When Li$_{2}$NpBr$_{6}$ (P$\bar{3}$1m) is calculated with r2SCAN+rVV10, the density-of-states mass of conduction electrons is 10 m_e, the electron effective density of states (Nc) at 300 K is 8.4e+20 per cm³, the E(next same-spin CB) − E(lowest CB) is 0.00 eV, the opposite-spin CB edge relative to the overall CB minimum is 0.75 eV, the effective hole mass is 2.4 m_e and the m$_{h}$* (DOS) is 1.7 m_e. When Ba$_{2}$Cu$_{3}$O$_{5}$ (Immm) is calculated with r2SCAN meta-GGA, the C$_{44}$ is 36.8 GPa, the C$_{55}$ is 33.4 GPa and the C$_{66}$ is 72.2 GPa. When Yb$_{2}$CuGe$_{4}$O$_{12}$ (P$\bar{1}$) is calculated with r2SCAN shifted to the HSE06 gap, the photon energy hν at the 1 per micron onset of direct absorption is 4.60 eV, the theoretical absorption onset relative to the band gap is 0.29 eV, the photon energy hν at the 10 per micron onset of direct absorption is 4.73 eV, the direct absorption coefficient at 589 nm is 0.00 per μm and the maximum theoretical PV efficiency for a 0.5-micrometer-thick absorber (direct absorption only) is 0.0 %. We ran HSE06 hybrid DFT on LaCuPCl (R$\bar{3}$m) and found that its theoretical E$_{gap}$ is 1.42 eV. We ran r2SCAN meta-GGA on Ca$_{4}$Pd$_{3}$Zn (Pmm2) and found that its V$_{zz}$(Zn) is 4.87 ×10²¹ V/m², its zinc electric field gradient (EFG) asymmetry parameter is 0.75, its unsigned quadrupole coupling constant (QCC) of Zn is 14.4 MHz and its highest ν$_{NQR}$(Zn) is 3.96 MHz. When Y$_{2}$RhPtAl$_{4}$ (Amm2) is calculated with r2SCAN meta-GGA, the per-atom electron population of the occupied Y(4d) states is 2.0, the Y 4d-band center vs. E$_{F}$ (occupied states) is -2.37 eV, the per-atom electron population of the occupied Rh(4d) states is 8.5, the Rh 4d-band center vs. E$_{F}$ (occupied states) is -2.80 eV, the per-atom electron population of the occupied Pt(5d) states is 9.0 and the Pt 5d-band center vs. E$_{F}$ (occupied states) is -4.17 eV. When TlRu$_{2}$O$_{8}$ (C2/m) is calculated with r2SCAN meta-GGA, the average Bader volume of Tl is 26.3 Å3, the average Bader volume of Ru is 11.3 Å3 and the average Bader volume of O is 16.7 Å3. When BaCu$_{6}$P$_{2}$ (P4/mmm) is calculated with r2SCAN meta-GGA, the average Bader volume of Ba is 25.8 Å3, the average Bader volume of Cu is 12.4 Å3 and the average Bader volume of P is 21.9 Å3. We ran r2SCAN+rVV10 on Sr2CuO2I2 (I4/mmm) and found that its ab-plane hole mass is 0.44 m_e. We ran r2SCAN+U+rVV10 on CsPb$_{2}$MnCl$_{8}$ (P$\bar{1}$) and found that its m$_{e}$* at 15° from [110] is 19 m_e. We ran r2SCAN meta-GGA on Sc$_{2}$VCo$_{3}$ (P6$_{3}$/mmc) and found that its real dielectric function ε$_{1}$(633 nm) is 2.7 and its imaginary part of the dielectric function at 633 nm is 30. We ran r2SCAN+rVV10 on C$_{22}$H$_{26}$N$_{4}$O$_{4}$ (P$\bar{1}$) and found that its per-atom electron population of the occupied N(2p) states is 3.4 and its normalized first moment of the occupied N 2p projected density of states about the VBM is -4.55 eV. We ran r2SCAN meta-GGA on SrCa$_{2}$Pd$_{2}$Pt$_{7}$ (R$\bar{3}$m) and found that its Sr 4d partial density of states at the Fermi level per eV per Sr atom is 0.15, its Ca 3d partial density of states at the Fermi level per eV per Ca atom is 0.085, its Pd 4d partial density of states at the Fermi level per eV per Pd atom is 0.39 and its Pt 5d partial density of states at the Fermi level per eV per Pt atom is 0.53. We ran r2SCAN meta-GGA on Zr$_{8}$Fe$_{2}$Zn (C2/m) and found that its NN Zr–Fe separation is 2.44 Å and its NN Zr–Zn separation is 2.91 Å. We ran r2SCAN+SOC on Zr$_{2}$Co$_{2}$Sn (Cmmm) and found that its Co orbital moment for magnetization along [1 0.09 0] is 0.059 μ_B and its orbital moment per Co atom (M ∥ c) is 0.047 μ_B. We ran r2SCAN meta-GGA on LuHS (P$\bar{6}$m2) and found that its in-plane (ab) electron effective mass is 0.24 m_e and its electron mass parallel to the c-axis is 0.55 m_e. We ran r2SCAN meta-GGA on V$_{4}$MnGa (P4/mmm) and found that its average Bader volume of V is 12.8 Å3, its average Bader volume of Mn is 15.5 Å3 and its average Bader volume of Ga is 16.5 Å3. We ran HSE06 hybrid DFT on barium zirconium trisulfide (BaZrS$_{3}$) (Cc) and found that its theoretical E$_{gap}$ is 0.97 eV. In experiments on BaZrS3 (distorted perovskite, Pnma), the band gap is 1.81 eV (ceramic, 300 K, photoluminescence). When Ti$_{4}$NbBi$_{4}$ (I4/m) is calculated with r2SCAN meta-GGA, the net magnetization is 0.20 μB per atom. We ran r2SCAN meta-GGA on FeCo$_{4}$Al (C2/m) and found that its C$_{44}$ is 153 GPa, its C$_{55}$ is 117 GPa, its C$_{66}$ is 157 GPa, its C$_{15}$ is -43.9 GPa, its C$_{25}$ is 0.4 GPa and its C$_{35}$ is 50.6 GPa. We ran r2SCAN meta-GGA on CaPa2F11 (Ibam) and found that its charge-current spin polarization P$_{j}$ is 100 %. When Rb$_{3}$NdTb$_{2}$Se$_{6}$ (C2/m) is calculated with r2SCAN+rVV10, the NN Tb–Se separation is 2.90 Å, the NN Nd–Se separation is 2.96 Å and the NN Rb–Se separation is 3.38 Å. We ran r2SCAN+rVV10 on γ-elemental sulfur (P2/c) and found that its effective electron mass at 15° to the a* axis is 1.5 m_e, its effective electron mass in the b direction is 2.2 m_e and its electron mass 15° off the c-axis is 4.2 m_e. We ran r2SCAN meta-GGA on TlCuSc$_{2}$S$_{4}$ (Cmcm) and found that its average Bader volume of Tl is 26.1 Å3, its average Bader volume of Cu is 12.1 Å3, its average Bader volume of Sc is 10.5 Å3 and its average Bader volume of S is 26.2 Å3. We ran r2SCAN meta-GGA on Sc$_{4}$Pd$_{3}$Ag (P4/mmm) and found that its λ$_{dip}$ (reflectance) is 480 nm and its reflectance at the dip is 20 %. When Nb$_{2}$PtS$_{6}$ (C2/m) is calculated with r2SCAN+rVV10, the C$_{46}$ is -2.6 GPa. When Ca$_{3}$OsO$_{6}$ (P2$_{1}$/c) is calculated with r2SCAN meta-GGA, the C$_{46}$ is -3.7 GPa. We ran r2SCAN meta-GGA on Cu(O2)(SeO3) (P212121) and found that its mean net atomic charge of Cu from Bader analysis is 1.24 e, its mean net atomic charge of Se from Bader analysis is 2.08 e and its mean net atomic charge of O from Bader analysis is -0.66 e. We ran r2SCAN meta-GGA on SrAuGa$_{6}$ (P4/mmm) and found that its imaginary dielectric function ε$_{2}$ (interband only) at 0.5 eV is 47, its imaginary dielectric function ε$_{2}$ (interband only) at 0.75 eV is 34, its imaginary dielectric function ε$_{2}$ (interband only) at 1 eV is 29, its imaginary dielectric function ε$_{2}$ (interband only) at 1.25 eV is 26, its imaginary dielectric function ε$_{2}$ (interband only) at 1.5 eV is 21 and its imaginary dielectric function ε$_{2}$ (interband only) at 2 eV is 18. We ran r2SCAN+rVV10 on La2MgNiBi (P4/mmm) and found that its average Bader volume of La is 25.3 Å3, its average Bader volume of Mg is 9.7 Å3, its average Bader volume of Ni is 28.7 Å3 and its average Bader volume of Bi is 49.3 Å3. When Ti$_{4}$CoRh$_{3}$ (P4/mmm) is calculated with r2SCAN meta-GGA, the L* (CIELAB colour) is 73, the a* (CIELAB colour) is 3, the CIELAB b* is -3 and the chroma C* is 4. We ran r2SCAN meta-GGA on Zr$_{2}$CdIn (Cmmm) and found that its mean ε2 over 800–2500 nm (interband only, no Drude term) is 26.